HSE06+D3(BJ) gives beta-V<sub>2</sub>O<sub>5</sub> (+1% strain applied along the [010] axis) a calculated band gap of 2.78 eV. Experiment gives unstrained V2O5 (Pmmn) a band gap of 2.3 eV.
optPBE-vdW predicts that HgTe [P6<sub>3</sub>/mmc] (under an applied pressure of 0.5 GPa) has a volume of 36.6 Å³ per atom. Measurements on HgTe (F-43m) at ambient pressure find a volume of 33.70 Å³/atom (diffraction).
hybrid DFT (HSE06) predicts that Sc2MoO6 [I-42m] (on the lattice of Lu2MoO6) has a calculated smallest direct gap of 4.733 eV, an elastic constant C11 of 119.8 GPa, an elastic constant C12 of 87.81 GPa, an elastic constant C13 of 42.50 GPa, an elastic constant C33 of 180.3 GPa and an elastic constant C44 of -13.40 GPa.
DFT (PBEsol) predicts that WSi<sub>3</sub>C<sub>4</sub> [R3m] has an energy of formation of 0.03 eV per atom.
BLYP predicts that FeIr<sub>2</sub>Al<sub>4</sub> [P4/mmm] (remark: doubtful: it includes the strain energy of another functional's geometry) has an energy of formation of -0.69 eV per atom.
DFT (r2SCAN) predicts that ZrPt2In [P42/mmc] has a density of states within about 0.4 eV of the Fermi level of 0.578 states/eV per atom.
PET-OMat-S (machine-learned potential) gives KMnBr<sub>6</sub> [R-3] an elastic constant C11 of 9.96 GPa, an elastic constant C12 of 7.46 GPa, an elastic constant C13 of 8.06 GPa, an elastic constant C33 of 20.62 GPa and an elastic constant C44 of -3.27 GPa.
GW (G₀W₀@r2SCAN) gives KMg<sub>4</sub>PAs<sub>2</sub> [P4/mmm] (under an applied pressure of 1 GPa) a calculated band gap of 2.07 eV.
r2SCAN+D3(BJ) predicts that C14H6Mn2O6 [P-1] (at 3 GPa) (remark: doubtful) has a mean electron mass of 5.74 electron masses.
DFT (LDA) gives TlSe-type InGaSe<sub>2</sub> [I4/mcm] (+1.6% strain applied along the [110] axis) an energy relative to the unstrained cell of 0.816 meV/atom and a uniaxial stress, positive in tension of 0.668 GPa.
SevenNet-l3i5 (machine-learned potential) gives NiCN<sub>2</sub> [P6<sub>3</sub>/mmc] an energy of formation of 0.25 eV per atom.
HSE06+D3(BJ) predicts that C<sub>3</sub>H<sub>6</sub>N<sub>10</sub>O<sub>3</sub> [P1] (under an applied pressure of 2 GPa) has a volume of 8.7 Å³ per atom. Measurements on C3H6N10O3 (P1) at ambient pressure find a volume of 9.53 Å³/atom (296 K, diffraction).
DFT (PBEsol) gives TiCrAs<sub>2</sub> [Pmc2<sub>1</sub>] a density of 6.478 g/cm³, a mean distance to the nearest neighbour of 2.473 Å, a lattice constant a of 3.531 Å, a lattice constant b of 6.211 Å, a lattice constant c of 5.837 Å and a mean distance from the Cr site to its 6 nearest neighbours of 2.496 Å.
hybrid DFT (HSE06) predicts that Hf<sub>4</sub>FeIr<sub>3</sub> [I4/mmm] (remark: doubtful) has an energy of formation of -0.84 eV per atom.
hybrid DFT (HSE06) gives Mo<sub>3</sub>Fe [Pm-3n] a volume of 14.8 Å³ per atom.
DFT (r2SCAN) gives Zr6CN5 [C2/m] (+1% uniaxial strain along [010]) a lattice constant a of 5.633 Å, a lattice constant b of 9.877 Å, a lattice constant c of 5.638 Å, a density of 7.076 g/cm³, a mean distance to the nearest neighbour of 2.290 Å and a shortest distance from Zr to its first shell of neighbours of 2.270 Å.